Calculations on SrZrO3 [P4mm] with r²SCAN yield a theoretical density of 5.259 g/cc, an average nearest-neighbor distance of 2.182 Å, a unit-cell edge length a of 4.137 Å and a c of 4.184 Å. As measured, SrZrO3 (Pnma) has a density of 5.48 g/cm³.
Calculations on MnSn2 [I4/mcm] with PBEsol yield a D(E) averaged from about 0.2 eV below to about 0.2 eV above EF of 0.531 states/eV per atom, a DOS spin polarization near EF of -32.21 % and a largest atomic spin magnetic moment of 2.253 μB. When it is measured, the ordered moment is 2.33 μB (for Mn, neutron diffraction).